DFT results

formula	symmetry	case	functional	result	observed
PbGeCO<sub>6</sub>	P2, no. 3	-	GGA-PBE	lattice constant a 4.841 Å; lattice constant b 5.646 Å; lattice constant c 5.179 Å; density 4.992 g/cm³; mean distance to the nearest neighbour 1.597 Å; β of the conventional cell 114.3 °	-
Ru<sub>2</sub>SrBaO<sub>6</sub>	Amm2, no. 38	-	GGA-PBEsol	lattice constant a 7.446 Å; lattice constant b 3.237 Å; lattice constant c 10.27 Å; density 7.015 g/cm³; mean distance to the nearest neighbour 2.105 Å	-
MnCd<sub>2</sub>MgS<sub>4</sub>	Pm, no. 6	-	GGA-PBEsol	lattice constant a 6.556 Å; lattice constant b 4.055 Å; lattice constant c 6.990 Å; density 3.863 g/cm³; mean distance to the nearest neighbour 2.433 Å; β of the conventional cell 90.07 °	-
MgCu<sub>3</sub>	P-3m1, no. 164	at a pressure of 2 GPa	DFT-LDA	lattice constant a 2.649 Å; lattice constant c 8.185 Å; density 7.176 g/cm³; mean distance to the nearest neighbour 2.511 Å	-
LaCuAg<sub>2</sub>Cl<sub>6</sub>	Fm-3m, no. 225	at a pressure of 2 GPa	GGA-PBEsol	lattice constant a 9.998 Å; density 4.193 g/cm³; mean distance to the nearest neighbour 2.612 Å; mean distance from the Ag site to its 12 nearest neighbours 3.538 Å	-
SnTlIn<sub>2</sub>Ti<sub>12</sub>	P-6m2, no. 187	uniaxial strain ε = +1.5% along [0001]	GGA-PBEsol	lattice constant a 5.817 Å; lattice constant c 9.607 Å; density 6.647 g/cm³; mean distance to the nearest neighbour 2.887 Å; shortest distance from Sn to its first shell of neighbours 2.909 Å; longest distance from Sn to its first shell of neighbours 2.923 Å	-
ordered Cd<sub>0.5</sub>Hg<sub>0.5</sub>Te	P1, no. 1	-	GGA-PBE	lattice constant a 4.663 Å; lattice constant b 8.044 Å; lattice constant c 11.35 Å; density 7.231 g/cm³; mean distance to the nearest neighbour 2.795 Å	-
fluorite-type CuAl<sub>2</sub>	-	-	r²SCAN	lattice constant a 5.732 Å; density 4.145 g/cm³; mean distance to the nearest neighbour 2.482 Å; shortest distance from Al to its first shell of neighbours 2.482 Å; longest distance from Al to its first shell of neighbours 2.482 Å	CuAl2 (θ, tetragonal, I4/mcm): density = 4.34 g/cm³
Sn4Ge3Si3	Imm2	+1.5% uniaxial strain along [001]	GGA-PBE	lattice constant a 4.221 Å; lattice constant b 4.254 Å; lattice constant c 30.78 Å; density 4.669 g/cm³; mean distance to the nearest neighbour 2.571 Å; shortest distance from Si to its first shell of neighbours 2.499 Å	-
MnCa<sub>3</sub>O<sub>4</sub>F	Cc, no. 9	-	PBE+U	lattice constant a 12.84 Å; lattice constant b 6.443 Å; lattice constant c 6.432 Å; β of the conventional cell 117.8 °	-
Si<sub>5</sub>CGe<sub>4</sub>	I-4m2, no. 119	ε<sub>biax</sub> = -1% in the (001) plane	GGA-PBE	lattice constant a 3.738 Å; lattice constant c 27.10 Å; density 3.884 g/cm³; mean distance to the nearest neighbour 2.287 Å; shortest distance from Ge to its first shell of neighbours 2.361 Å; longest distance from Ge to its first shell of neighbours 2.369 Å	-
SnTaSe<sub>4</sub>	-	two-dimensional crystal	DFT-LDA	lattice constant a 3.558 Å; lattice constant b 6.719 Å; mean distance to the nearest neighbour 2.593 Å; height between the outermost atoms 3.113 Å	-
LiSbCrO<sub>4</sub>	P4<sub>3</sub>22, no. 95	-	PBE+U	lattice constant a 6.493 Å; lattice constant c 7.860 Å	-
Hg<sub>2</sub>Pb<sub>3</sub>Te<sub>5</sub>	C2/m, no. 12	-	r²SCAN	lattice constant a 14.81 Å; lattice constant b 4.513 Å; lattice constant c 10.98 Å; density 8.557 g/cm³; mean distance to the nearest neighbour 3.126 Å; β of the conventional cell 118.6 °	-
InAs (indium arsenide)	P6<sub>3</sub>/mmc, no. 194	at a pressure of 4 GPa	GGA-PBEsol	lattice constant a 3.876 Å; lattice constant c 6.700 Å; density 7.228 g/cm³; mean distance to the nearest neighbour 2.795 Å; mean distance from the In site to its 6 nearest neighbours 2.795 Å	InAs (F-43m) at ambient pressure: density = 5.7 g/cm³
Ti<sub>2</sub>ZrHf<sub>2</sub>S<sub>10</sub>	-	two-dimensional crystal	GGA-PBEsol	lattice constant a 6.092 Å; lattice constant b 17.58 Å; mean distance to the nearest neighbour 2.450 Å; height between the outermost atoms 2.891 Å; shortest distance from S to its first shell of neighbours 2.425 Å; longest distance from S to its first shell of neighbours 2.539 Å	-
SnHf<sub>3</sub>O<sub>8</sub>	Pmm2, no. 25	-	GGA-PBE	lattice constant a 3.572 Å; lattice constant b 7.239 Å; lattice constant c 5.313 Å; density 9.455 g/cm³; mean distance to the nearest neighbour 2.048 Å; shortest distance from Hf to its first shell of neighbours 2.043 Å	-
Y2Sc2InN5	R3m	-	GGA-PBEsol	lattice constant a 3.314 Å; lattice constant c 40.02 Å; density 5.921 g/cm³; mean distance to the nearest neighbour 2.308 Å	-
HfWN2	P-6m2	-	r²SCAN	lattice constant a 3.150 Å; lattice constant c 10.26 Å; density 14.71 g/cm³; mean distance to the nearest neighbour 2.196 Å; shortest distance from W to its first shell of neighbours 2.166 Å; longest distance from W to its first shell of neighbours 2.256 Å	-
Ge2BiSb3Te8	Pm	+2% biaxial strain in the (001) plane	rev-vdW-DF2	lattice constant a 7.606 Å; lattice constant b 4.380 Å; lattice constant c 13.76 Å; density 6.419 g/cm³; mean distance to the nearest neighbour 3.004 Å; shortest distance from Ge to its first shell of neighbours 2.872 Å	-
rock-salt germanium selenide	Fm-3m, no. 225	-	r²SCAN	lattice constant a 5.619 Å; density 5.676 g/cm³; mean distance to the nearest neighbour 2.810 Å; shortest distance from Se to its first shell of neighbours 2.810 Å; longest distance from Se to its first shell of neighbours 2.810 Å	a = 5.73 Å (high-temperature cubic B1); GeSe (Pnma): density = 5.6 g/cm³
ZnSnO3	C2/m	-	GGA-PBE	lattice constant a 13.04 Å; lattice constant b 3.276 Å; lattice constant c 6.174 Å; density 6.026 g/cm³; mean distance to the nearest neighbour 1.988 Å; β of the conventional cell 104.2 °	-
Bi<sub>2</sub>Te	Cmce, no. 64	at a pressure of 6 GPa	GGA-PBEsol	lattice constant a 4.460 Å; lattice constant b 13.37 Å; lattice constant c 11.59 Å; density 10.49 g/cm³; mean distance to the nearest neighbour 2.971 Å; mean distance from the Bi site to its 9 nearest neighbours 3.322 Å	-
VO2(B)	C2/m	-0.8% biaxial strain in the (001) plane	GGA-PBE	lattice constant a 11.90 Å; lattice constant b 3.684 Å; lattice constant c 6.481 Å; density 4.047 g/cm³; mean distance to the nearest neighbour 1.804 Å; shortest distance from O to its first shell of neighbours 1.685 Å	VO2 (C2/m): a = 12.03, b = 3.69, c = 6.42 Å (powder, on the paper's own axes); unstrained VO2 (VO2(B), C2/m): density = 4.05 g/cm³